Calculated properties

formula	symmetry	method	result	expt.
O6 Ru1 Sr4	R3̄c, #167	HSE06	highest Γ-point phonon frequency without LO–TO splitting (HSE06) 601 cm⁻¹; band strength A of the most intense infrared absorption with the HSE06 hybrid functional 2172 km/mol per formula unit; volume-normalised total infrared band strength at the HSE06 level 48.59 km/mol per Å³; strongest IR line intensity normalized to the sum of all IR intensities, calculated with HSE06 28 %	-
Na₃GaF₆ (sodium hexafluorogallate)	Ia3̄, #206	HSE06	highest Γ-point phonon frequency without LO–TO splitting (HSE06) 523 cm⁻¹; band strength A of the most intense infrared absorption with the HSE06 hybrid functional 459 km/mol per formula unit; volume-normalised total infrared band strength at the HSE06 level 12.99 km/mol per Å³; strongest IR line intensity normalized to the sum of all IR intensities, calculated with HSE06 27 %	-
pyrite-type palladium difluoride	-	HSE06	highest Γ-point phonon frequency without LO–TO splitting (HSE06) 404 cm⁻¹; band strength A of the most intense infrared absorption with the HSE06 hybrid functional 497 km/mol per formula unit; volume-normalised total infrared band strength at the HSE06 level 18.95 km/mol per Å³; strongest IR line intensity normalized to the sum of all IR intensities, calculated with HSE06 68 %; position of the strongest IR peak (HSE06) 323 cm⁻¹	-
wurtzite GaN	P63mc	HSE06	highest Γ-point phonon frequency without LO–TO splitting (HSE06) 709 cm⁻¹; Raman scattering efficiency of the strongest peak above 50 cm⁻¹ (HSE06) 59.5 10⁻⁹ per cm and steradian; HSE06-calculated total Raman efficiency S_tot for shifts above 50 cm⁻¹ without LO lines 106.2 10⁻⁹ per cm and steradian; HSE06 area fraction of the strongest peak in the Raman spectrum 56 %; position of the strongest Raman peak (HSE06) 568 cm⁻¹	highest zone-centre phonon 692 cm⁻¹ (300 K, inelastic x-ray scattering)
Ag1 In1 Te4 Zn2	I4̄, #82	HSE06	highest Γ-point phonon frequency without LO–TO splitting (HSE06) 176 cm⁻¹; band strength A of the most intense infrared absorption with the HSE06 hybrid functional 299 km/mol per formula unit; volume-normalised total infrared band strength at the HSE06 level 4.17 km/mol per Å³; strongest IR line intensity normalized to the sum of all IR intensities, calculated with HSE06 29 %	-
Ga2 Mg1 P4 Si1	I4̄2m, #121	HSE06	highest Γ-point phonon frequency without LO–TO splitting (HSE06) 482 cm⁻¹; band strength A of the most intense infrared absorption with the HSE06 hybrid functional 874 km/mol per formula unit; volume-normalised total infrared band strength at the HSE06 level 19.31 km/mol per Å³; strongest IR line intensity normalized to the sum of all IR intensities, calculated with HSE06 27 %; position of the strongest IR peak (HSE06) 482 cm⁻¹	-
Ba2 Ir1 Mg1 O6	Fm3̄m, #225	HSE06	highest Γ-point phonon frequency without LO–TO splitting (HSE06) 774 cm⁻¹; band strength A of the most intense infrared absorption with the HSE06 hybrid functional 3517 km/mol per formula unit; volume-normalised total infrared band strength at the HSE06 level 74.06 km/mol per Å³; strongest IR line intensity normalized to the sum of all IR intensities, calculated with HSE06 36 %	-
bixbyite aluminum(III) oxide	Ia3̄, #206	HSE06	highest Γ-point phonon frequency without LO–TO splitting (HSE06) 826 cm⁻¹; band strength A of the most intense infrared absorption with the HSE06 hybrid functional 2177 km/mol per formula unit; volume-normalised total infrared band strength at the HSE06 level 91.84 km/mol per Å³; strongest IR line intensity normalized to the sum of all IR intensities, calculated with HSE06 54 %; position of the strongest IR peak (HSE06) 551 cm⁻¹	Al2O3 (corundum, R-3c): highest zone-centre phonon 751 cm⁻¹ (ceramic, Raman backscattering)
KNaFeGeO4	I-4	HSE06	highest Γ-point phonon frequency without LO–TO splitting (HSE06) 759 cm⁻¹; band strength A of the most intense infrared absorption with the HSE06 hybrid functional 1082 km/mol per formula unit; volume-normalised total infrared band strength at the HSE06 level 34.60 km/mol per Å³; strongest IR line intensity normalized to the sum of all IR intensities, calculated with HSE06 28 %	-
Sr2CeO4	Pbca	HSE06	highest Γ-point phonon frequency without LO–TO splitting (HSE06) 650 cm⁻¹; band strength A of the most intense infrared absorption with the HSE06 hybrid functional 1127 km/mol per formula unit; volume-normalised total infrared band strength at the HSE06 level 52.55 km/mol per Å³; strongest IR line intensity normalized to the sum of all IR intensities, calculated with HSE06 18 %; position of the strongest IR peak (HSE06) 274 cm⁻¹	-
Cl2 I1 Sb1	Pnma, #62	HSE06+D3	highest Γ-point phonon frequency without LO–TO splitting (HSE06) 340 cm⁻¹; strongest IR line intensity normalized to the sum of all IR intensities, calculated with HSE06 40 %; band strength A of the most intense infrared absorption with the HSE06 hybrid functional 258 km/mol per formula unit; volume-normalised total infrared band strength at the HSE06 level 5.16 km/mol per Å³; position of the strongest IR peak (HSE06) 282 cm⁻¹	-
pyrite-type MnSe2	Pa-3	HSE06	highest Γ-point phonon frequency without LO–TO splitting (HSE06) 280 cm⁻¹; band strength A of the most intense infrared absorption with the HSE06 hybrid functional 249 km/mol per formula unit; volume-normalised total infrared band strength at the HSE06 level 7.46 km/mol per Å³; strongest IR line intensity normalized to the sum of all IR intensities, calculated with HSE06 50 %; position of the strongest IR peak (HSE06) 172 cm⁻¹	-